Simulation summary

Calculations on AgZnGaS3 [P2_1, #4] with r2SCAN+rVV10 yield a V/N of 20.6 Å³ per atom. With r²SCAN, we obtain for B19 MoIr [Pmma] a V/N of 14.7 Å³ per atom. Experimentally, MoIr (Pmma) has a volume of 14.64 Å³/atom (diffraction). Calculations on pyrite-type MgSe2 [Pa-3] with r²SCAN yield a V/N of 22.6 Å³ per atom. Calculations on LaNi3Si2 [P6_3/mmc, #194] with r²SCAN yield a V/N of 15.4 Å³ per atom. With r2SCAN+rVV10, we obtain for In3AlP4 [I-42m, #121] a V/N of 24.1 Å³ per atom. With r²SCAN, we obtain for Ni6GeSb [P-6m2, #187] a V/N of 11.8 Å³ per atom. Calculations on Ca4S3 [R-3m, #166] with r2SCAN+rVV10 yield a V/N of 25.7 Å³ per atom. Calculations on TlScSe2 [R-3m] with r2SCAN+rVV10 yield a V/N of 25.6 Å³ per atom. Calculations on hexagonal close-packed Ni with r²SCAN yield a V/N of 10.6 Å³ per atom. In the lab, Ni (Fm-3m) shows a volume of 10.94 Å³/atom (diffraction). Calculations on Pr2NiSn6 [Cmmm, #65] with r²SCAN yield a V/N of 25.9 Å³ per atom. With r²SCAN, we obtain for Mg6CdZnO8 [P4/mmm, #123] a V/N of 10.0 Å³ per atom. With r²SCAN, we obtain for Ti4ZnIn3 [P4/mmm] (no spin) a V/N of 18.0 Å³ per atom. With r2SCAN+rVV10, we obtain for Sb2OSeS [C2/m, #12] a V/N of 22.8 Å³ per atom. Calculations on Ca2Mo3O8 [P-1, #2] with r2SCAN+U yield a V/N of 13.4 Å³ per atom. With r²SCAN, we obtain for TmCo3Be2 [P6/mmm, #191] a V/N of 12.2 Å³ per atom. With r²SCAN, we obtain for Sr3Sc(BO3)3 [R-3] a V/N of 12.2 Å³ per atom. As measured, it has a volume of 12.20 Å³/atom (diffraction).